Computed values

crystal  symmetry  system  method  remark  result  experiment
Ga₅AlP₅Sb  Pmm2, orthorhombic  -  DD-RSH-CAM  -  theoretical widest gap in the density of states around E_F 1.428 eV; theoretical energy separation between the highest filled and lowest empty states 1.428 eV  -
TiPtTe4  P-3m1  Sb substituting for Pt, 1 in 4  rVV10  -  energy of substitution 1.58 eV  -
hexagonal YGaO3  P63cm  Ba substituting for Y (site 1 of 2), 1 in 6  WC  -  total magnetic moment per cell 1 μB; maximum site-projected spin moment 0.228 μB  -
intermetallic BaPd₂Au  R3̄m, rhombohedral  -  r2SCAN+SOC  -  V/N 24.6 Å3/atom  -
orthorhombic AIS  -  (100) surface, 3.5 Å thin film  HSEsol  -  IP 6.45 eV  -
ordered Ga₀.₈Al₀.₂As  Imm2, orthorhombic  (100) surface, 8.1 Å thin film  HSE06@PBE  -  theoretical minimum vertical band gap 1.689 eV  Ga0.8Al0.2As (alloy, F-43m): band gap 1.7 eV (film, host layers of quantum well solar cell)
scandium aluminum nitride Sc₂AlN₃  C2/m, monoclinic  -  r²SCAN  -  V/N 10.4 Å3/atom  -
hexagonal Sb₂Te  -  -  HSEsol  -  DOS within ~0.4 eV of E_F 0.106 states/eV per atom  -
intermetallic ZrCoCu₂  I4/mmm, tetragonal  (100) surface, 3.6 Å thin film  PBEsol  -  work function 3.75 eV  -
rocksalt vanadium mononitride  -  -  PBEsol  -  V/N 8.5 Å3/atom  volume 8.79 Å³/atom (diffraction)
barium triselenide  Cmcm, orthorhombic  (001) surface, 5.8 Å thin film  HSE06  -  electron affinity (EA) 3.55 eV  -
ZrS2Br2  C2/m  sheet, 2 layers  LDA  -  IP 6.12 eV  -
3R-silver indium oxide  -  gallium substituting for silver (Ga_{Ag}), 1 out of 7  HSE06  -  energy of substitution -0.36 eV  -
USbBi  P4/nmm  -  PBEsol  -  DOS within ~0.4 eV of E_F 2.254 states/eV per atom; maximum site-projected spin moment 1.977 μB  -
Hf5In  P-62m  (10-10) surface, 18.8 Å film  r²SCAN  -  surface energy 2.22 J/m²  -
La2FeGaC  P4/mmm  -  vdW-DF-C09  -  DOS within ~0.4 eV of E_F 0.819 states/eV per atom; near-E_F spin polarization -11.98 %; maximum site-projected spin moment 1.056 μB  -
MnS₆F₂  C2/m, monoclinic  2D sheet, 1L  r2SCAN+D3(BJ)  not the ground state  electron affinity (EA) 4.05 eV  -
ZrPdAg  P63/mmc  (10-10) surface, 12.3 Å film  HSE06  -  work function 3.26 eV  -
silver zinc indium sulfide AgZn₂InS₄  I4̄2m, tetragonal  mercury substituting for zinc (Hg_{Zn}), 1 out of 10  DD-r2SCANH  -  theoretical widest gap in the density of states around E_F 2.427 eV; theoretical energy separation between the highest filled and lowest empty states 2.427 eV  undoped Ag0.5In0.5ZnS2 (alloy): optical gap 1.95 eV (solid solution of ZnS and AgInS2)
molybdenum gallium oxide MoGaO₄  I4₁md, tetragonal  (110) surface, 6.9 Å thin film  PBEsol  doubtful  work function 5.13 eV  -
intermetallic BaPtSn₃  Fmm2, orthorhombic  -  HSE06  -  V/N 26.9 Å3/atom  -
stannite CZGSe  I4̄2m, tetragonal  niobium substituting for copper (Nb_{Cu}), 1 out of 8  r2SCAN+SOC  doubtful: it includes the strain energy of another functional's geometry  energy of substitution 1.39 eV  -
Bi3AsSe3  P21/m  -  PBEsol  without LO-TO splitting  maximum zone-center phonon frequency (no LO-TO splitting) 183 cm⁻¹  -
perovskite CaNbO₃  -  -  PBEsol+DMFT  -  highest long-lived on-site d-electron moment in the paramagnetic (PM) phase 0.263 μB; largest instantaneous d-electron local moment 1.497 μB; quasiparticle mass enhancement 1/Z 1.319  -